DFT results

Q: What does r2SCAN meta-GGA give for V2AlO5 in Cmcm?
A: The largest spin moment on one atom is 1.490 μB.

Q: What does DFT (PBE) give for CsCrP₂Se₇ in C2, No. 5 (+1% [100] uniaxial strain, lateral dimensions fixed)?
A: The largest spin moment on one atom is 2.848 μB, the energy relative to the unstrained cell is 0.452 meV/atom and the uniaxial stress, positive in tension is 0.477 GPa.

Q: What does r2SCAN meta-GGA give for HgFeGe₂O₆ in C222, No. 21?
A: The largest spin moment on one atom is 3.710 μB.

Task: estimate the HSE06 hybrid DFT result for CuCr2O4 in Fd-3m.
Answer: largest spin moment on one atom 2.381 μB
As measured, CuCr2O4 (Fddd) has an ordered moment of 2.61 μB (for Cr, 2 K, neutron powder diffraction).

Task: estimate the r2SCAN meta-GGA result for RbMn3As5O19 in Cm.
Answer: largest spin moment on one atom 2.940 μB

Q: What does PBE+U give for Eu₅Ag₁₉B₆ in P6/mmm, No. 191?
A: The largest spin moment on one atom is 6.790 μB.

Q: What does DFT (PBE) give for Fe3Ni8Si5 in Pm-3m?
A: The largest spin moment on one atom is 2.670 μB.

Task: estimate the revPBE result for RhCu in P-6m2, No. 187 ((0001) in-plane biaxial strain of -1%) (remark: doubtful).
Answer: largest spin moment on one atom 0.209 μB

Q: What does DFT (PBEsol) give for a freestanding sheet of CrPCl?
A: The largest spin moment on one atom is 2.134 μB.

Q: What does PBE+U give for NaMn₂InS₄ in I-42m, No. 121?
A: The largest spin moment on one atom is 4.522 μB.

Q: What does r2SCAN+rVV10 give for Hf₂ZrVO₈ in Cmmm, No. 65?
A: The largest spin moment on one atom is 0.994 μB.

Task: estimate the optB88-vdW result for SrMnO3 in Pm-3m.
Answer: largest spin moment on one atom 2.328 μB
Experiment gives it an ordered moment of 2.6 μB (cubic, for Mn, 77 K).

Q: What does r2SCAN meta-GGA give for GdInN₂ in R-3m, No. 166?
A: The largest spin moment on one atom is 6.753 μB.

Task: estimate the PBE+U result for calcite-type cobalt carbonate.
Answer: largest spin moment on one atom 2.765 μB

Q: What does DFT (PBE) give for GdCuSn in P6₃mc, No. 186 ([1-100] axis strained uniaxially by -1%)?
A: The largest spin moment on one atom is 6.804 μB, the energy relative to the unstrained cell is 0.870 meV/atom and the uniaxial stress, positive in tension is -1.172 GPa.
Experiment gives unstrained GdCuSn (P63mc) an ordered moment of 6 μB (polycrystal, for Gd, 4 K, neutron powder diffraction).

Task: estimate the DFT (PBEsol) result for Cs₂NaCoF₆ in R-3m, No. 166 ((0001) in-plane biaxial strain of +0.5%).
Answer: largest spin moment on one atom 2.987 μB, energy relative to the unstrained cell 0.168 meV/atom and mean in-plane stress, positive in tension 0.322 GPa

Task: estimate the HSEsol result for a freestanding sheet of CoBrCl.
Answer: largest spin moment on one atom 2.638 μB

Q: What does PBE+U give for Ga₂CrO₅ in Cmcm, No. 63?
A: The largest spin moment on one atom is 2.130 μB.

Task: estimate the AM05 result for TiVO₄ in Pmn2₁, No. 31.
Answer: largest spin moment on one atom 0.940 μB

Task: estimate the r2SCAN meta-GGA result for LaPrCl₆ in P-6, No. 174 ((0001) in-plane biaxial strain of +0.8%).
Answer: largest spin moment on one atom 1.855 μB

Task: estimate the DFT (PBEsol) result for Ba₂SbVO₆ in Pm, No. 6 (remark: doubtful: the k-mesh, or the interpolation on it, may be too coarse).
Answer: largest spin moment on one atom 0.378 μB

Task: estimate the MS2 result for a freestanding sheet of NiAsS₃ (in the NiPS₃ lattice).
Answer: largest spin moment on one atom 1.445 μB

Q: What does r2SCAN meta-GGA give for Ca₇NiPt₂O₁₂ in R32, No. 155?
A: The largest spin moment on one atom is 1.640 μB.

Q: What does r2SCAN meta-GGA give for Ba₄CoFe₈O₁₇ in C2, No. 5?
A: The largest spin moment on one atom is 4.100 μB.

Task: estimate the PBE+U result for Eu4SrSe5 in C2/m.
Answer: largest spin moment on one atom 6.730 μB

Q: What does rSCAN give for Ba2HfMnO6 in P4/mmm (remark: not the ground state)?
A: The largest spin moment on one atom is 2.950 μB.

Task: estimate the PBE+U result for Cu₈VO₆ in P6₃cm, No. 185.
Answer: largest spin moment on one atom 1.830 μB

Task: estimate the PBE+U result for Cs₃Mn₂VO₈ in P-3m1, No. 164.
Answer: largest spin moment on one atom 2.090 μB

Q: What does DFT (PBE) give for Y₅Ni₁₅B₄ in P4/mmm, No. 123?
A: The largest spin moment on one atom is 0.000 μB.

Q: What does r2SCAN meta-GGA give for manganese selenide in I-4m2, No. 119 ((110) in-plane biaxial strain of -3.6%)?
A: The largest spin moment on one atom is 4.299 μB.

Task: estimate the PBE+U result for Sr₃FeV₂O₉ in P-3m1, No. 164.
Answer: largest spin moment on one atom 4.230 μB

Q: What does DFT (PBE) give for dinickel germanide in P6₃/mmc, No. 194 (in the Pt₂Ge lattice)?
A: The largest spin moment on one atom is 0.000 μB.